Simulation summary

## chalcopyrite-type CuN2P
r2SCAN results
unit-cell edge length a: 4.461 angstrom
lattice parameter c: 7.692 angstrom
ρ_calc: 5.318 g/cm3
mean NN distance: 1.760 angstrom
experiment: a = 4.503, c = 7.616 Å (powder X-ray diffraction)

## LaPtGe3 [I4mm]
r2SCAN results
phonon-limited in-plane resistivity ρab at 300 K: 15.49 μΩ cm
c-axis ρe-ph at 300 K: 41.87 μΩ cm
λ: 0.361
electronic mean free path at T = 300 K: 10.60 nm